Calculated properties

| Formula | Space group | Case | Functional | Remark | Result | experiment |
|---|---|---|---|---|---|---|
| trigonal ZnF$_2$ | P3$_1$21, No. 152 | - | PET-OMat-S (machine-learned potential) | - | mean atomic volume 18.4 Å^3/atom | ZnF2 (P42/mnm): volume = 11.55 Å³/atom (diffraction) |
| trigonal W$_2$Se$_3$Te | P3m1, No. 156 | [1$\bar{1}$00] axis strained uniaxially by +1.2% | rev-vdW-DF2 | - | ΔE vs. the undeformed cell 1.562 meV per atom; uniaxial stress σ (positive in tension) 1.948 GPa | - |
| trigonal VW$_3$CN$_3$ | P3m1, No. 156 | same cell size and shape as NbW$_3$CN$_3$ | PBEsol | - | ⟨d$_{NN}$⟩ 2.183 Å; average V-site bond length (6 nearest neighbors) 2.170 Å | - |
| tetragonal Li$_4$NbO$_4$ | I4/m, No. 87 | at a pressure of 8 GPa | r²SCAN+rVV10 | - | electronic density of states near the Fermi level (within about 0.2 eV) 0.027 states/eV per atom | - |
| NaMn2InSe4 | I-42m | - | PBE | - | calculated density 4.223 g/cm³; ⟨d$_{NN}$⟩ 2.580 Å; a-axis length 6.146 Å; lattice parameter c 11.73 Å; average Se-site bond length (4 nearest neighbors) 2.627 Å | - |
| orthorhombic MgNi$_2$P | Pnma, No. 62 | - | AM05 | - | electronic density of states near the Fermi level (within about 0.4 eV) 0.388 states/eV per atom | - |
| tetragonal Sr$_2$TiHfO$_6$ | I4/m, No. 87 | - | PBE | without LO-TO splitting | highest phonon wavenumber at q = 0 (without LO–TO splitting) 796 1/cm | - |
| rhombohedral Al$_2$O$_3$ | R$\bar{3}$, No. 148 | +2% strain along [0001], no Poisson relaxation | HSE06 | - | calculated energy band gap 7.55 eV | unstrained Al2O3 (phase not stated): band gap = 8.85 eV (perpendicular orientation) |
| SnSSe | - | freestanding sheet | r2SCAN | - | lowest optical phonon frequency at Γ (imaginary shown as negative) 69.61 1/cm | - |
| tetragonal YNbO$_4$ | P$\bar{4}$m2, No. 115 | - | r2SCAN | - | mean atomic volume 11.5 Å^3/atom | YNbO4 (C2/c): volume = 12.22 Å³/atom (diffraction) |
| trigonal Mo$_4$STe$_7$ | P3m1, No. 156 | - | rev-vdW-DF2 | - | a-axis length 3.487 Å; lattice parameter c 27.68 Å; calculated density 7.460 g/cm³; ⟨d$_{NN}$⟩ 2.682 Å | - |
| hexagonal Ta$_3$AlC$_2$ | P6$_3$/mmc, No. 194 | -1.5% (10$\bar{1}$0) biaxial strain | optB88-vdW | - | electronic density of states near the Fermi level (within about 0.4 eV) 0.201 states/eV per atom | - |
| antiperovskite Ca$_3$SnO | Pm$\bar{3}$m, No. 221 | [001], [110] shear strain component = +2.25% | r2SCAN | without LO-TO splitting | highest phonon wavenumber at q = 0 (without LO–TO splitting) 306 1/cm | - |
| rhombohedral BiSbSe$_3$ | R3m, No. 160 | - | r²SCAN+D4 | - | lowest optical phonon frequency at Γ (imaginary shown as negative) 44.18 1/cm | - |
| trigonal PbSnMoO$_6$ | P312, No. 149 | - | r2SCAN | - | directionally averaged hole effective mass (harmonic mean) 0.654 mₑ | - |
| tetragonal NiCu$_2$Zn | P4/mmm, No. 123 | [001] axis strained uniaxially by +1.5% | r2SCAN | - | electronic density of states near the Fermi level (within about 0.2 eV) 0.273 states/eV per atom; ΔE vs. the undeformed cell 1.025 meV per atom; uniaxial stress σ (positive in tension) 1.884 GPa | - |